DFT results

compound; symmetry; system; functional; result; measured
WMo3S8 (tungsten molybdenum sulfide); Cm, no. 8; ε_[010] = +2%, uniaxial; PBE+D3(BJ); "unit-cell parameter a 12.07 Å; b 3.216 Å; c-axis lattice parameter 10.87 Å; ρ 5.788 g/cm^3; average nearest-neighbor distance ⟨d_NN⟩ 2.395 Å; minimum distance from W to its nearest neighbors 2.393 Å"; -
RbKCl2 (rubidium potassium chloride); P4/mmm, no. 123; ε_[001] = -0.8%, uniaxial; DFT (PBE); "unit-cell parameter a 3.921 Å; c-axis lattice parameter 15.57 Å; ρ 2.713 g/cm^3; average nearest-neighbor distance ⟨d_NN⟩ 3.377 Å; minimum distance from K to its nearest neighbors 3.351 Å; maximum first-shell bond length around potassium 3.359 Å"; unstrained K0.5Rb0.5Cl (alloy, rock salt, Fm-3m): density 2.434 g/cm³ (300 K, X-ray density)
SnV4O12 (tin vanadium oxide); C2, no. 5; -; PBE+U; "unit-cell parameter a 10.41 Å; b 9.151 Å; c-axis lattice parameter 6.006 Å; lattice parameter β (conventional cell) 110.0 deg"; -
WTiO4 (tungsten titanium oxide); Cmmm, no. 65; under biaxial strain of -1% in the (010) plane; DFT (PBE); "unit-cell parameter a 6.610 Å; b 6.946 Å; c-axis lattice parameter 2.840 Å; ρ 7.530 g/cm^3; average nearest-neighbor distance ⟨d_NN⟩ 1.977 Å; minimum distance from O to its nearest neighbors 1.950 Å"; -
Co2Sb2O7; Fd-3m; -; PBE+U; unit-cell parameter a 10.16 Å; -
Ge3SiO8; C2/m, no. 12; -; DFT (PBEsol); "unit-cell parameter a 8.709 Å; b 5.667 Å; c-axis lattice parameter 4.370 Å; ρ 5.759 g/cm^3; average nearest-neighbor distance ⟨d_NN⟩ 1.824 Å; lattice parameter β (conventional cell) 90.20 deg"; -
MgZnCl4 (magnesium zinc chloride); P-4m2, no. 115; ε_[110] = +2%, uniaxial; r²SCAN+D3(BJ); "unit-cell parameter a 3.773 Å; ρ 2.609 g/cm^3; average nearest-neighbor distance ⟨d_NN⟩ 2.309 Å; minimum distance from Zn to its nearest neighbors 2.286 Å; maximum first-shell bond length around zinc 2.286 Å; average strain perpendicular to the loading direction -0.939 %"; -
SrNi2B2O7; C2; -; PBE+U; "unit-cell parameter a 8.657 Å; b 4.999 Å; c-axis lattice parameter 8.752 Å; lattice parameter β (conventional cell) 109.1 deg"; -
Cu2CdSnO4 (copper cadmium tin oxide); P-3m1, no. 164; at p = 1 GPa; PBE+D3(BJ); "unit-cell parameter a 3.265 Å; c-axis lattice parameter 10.99 Å; ρ 6.912 g/cm^3; average nearest-neighbor distance ⟨d_NN⟩ 2.123 Å; minimum distance from Cu to its nearest neighbors 2.042 Å; maximum first-shell bond length around copper 2.042 Å"; -
L12 GaPt3; Pm-3m, no. 221; ε_[111] = -1.5%, uniaxial; DFT (PBEsol); "unit-cell parameter a 3.883 Å; ρ 18.59 g/cm^3; average nearest-neighbor distance ⟨d_NN⟩ 2.727 Å; minimum distance from Ga to its nearest neighbors 2.727 Å; maximum first-shell bond length around gallium 2.764 Å; average strain perpendicular to the loading direction 0.484 %"; unstrained GaPt3 (L1_2, Pm-3m): a = 3.893 Å
CrHfCSi; R3m, no. 160; at p = 6 GPa; DFT (PBE); "unit-cell parameter a 3.087 Å; ρ 8.770 g/cm^3; average nearest-neighbor distance ⟨d_NN⟩ 2.184 Å; ⟨d_NN⟩ (Hf site, 3-fold coordination) 2.220 Å"; -
ErNiSn intermetallic; Pnma, no. 62; -; DFT (PBE); "unit-cell parameter a 7.060 Å; b 4.435 Å; c-axis lattice parameter 7.656 Å"; a = 7.016, b = 4.425, c = 7.629 Å (X-ray powder diffraction, on the paper's own axes)
YNaAsBr; R3m, no. 160; at p = 6 GPa; DFT-LDA; "unit-cell parameter a 4.002 Å; c-axis lattice parameter 19.19 Å; ρ 4.991 g/cm^3; average nearest-neighbor distance ⟨d_NN⟩ 2.745 Å; minimum distance from Na to its nearest neighbors 2.759 Å; maximum first-shell bond length around sodium 2.879 Å"; -
distrontium cuprate; Immm, no. 71; under biaxial strain of +0.5% in the (001) plane; DFT (PBEsol); "unit-cell parameter a 3.512 Å; b 3.936 Å; c-axis lattice parameter 12.48 Å; ρ 5.522 g/cm^3; average nearest-neighbor distance ⟨d_NN⟩ 2.118 Å; minimum distance from Sr to its nearest neighbors 2.479 Å"; Sr2CuO3 (Immm): a = 3.503, b = 3.916, c = 12.716 Å (diffraction, on the paper's own axes)
HfMoN2; P-6m2; -1% uniaxial strain along [1-100]; DFT (PBE); "unit-cell parameter a 2.938 Å; c-axis lattice parameter 5.834 Å; ρ 11.44 g/cm^3; average nearest-neighbor distance ⟨d_NN⟩ 2.201 Å; minimum distance from N to its nearest neighbors 2.165 Å; maximum first-shell bond length around nitrogen 2.317 Å"; -
L10 NiCu; P4/mmm; -; DFT (PBEsol); "unit-cell parameter a 2.466 Å; c-axis lattice parameter 3.550 Å; ρ 9.402 g/cm^3; average nearest-neighbor distance ⟨d_NN⟩ 2.466 Å"; -